low cristobalite (silicon dioxide), +4.5% shear strain between [001] and [100]
functional: mBEEF
hole mass (harmonic mean over directions): 2.099 m_e
energy relative to the unstrained cell: 7.215 meV/atom
shear stress: 3.229 GPa

Bi2O2Se (I4/mmm), +0.75% shear strain between [001] and [100]
functional: LAK
remark: doubtful
hole mass (harmonic mean over directions): 0.577 m_e
experiment: unstrained Bi2O2Se (I4/mmm): hole mass = 0.3 m_e (single crystal, transverse, ARPES)

As1 Na2 S2 Sc1 Se2 (P2/m), on the lattice of Na2ScSbSe2S2
functional: optPBE-vdW
hole mass (harmonic mean over directions): 0.427 m_e

ordered InP$_{0.75}$As$_{0.25}$ (R3m)
functional: r2SCAN meta-GGA
hole mass (harmonic mean over directions): 0.136 m_e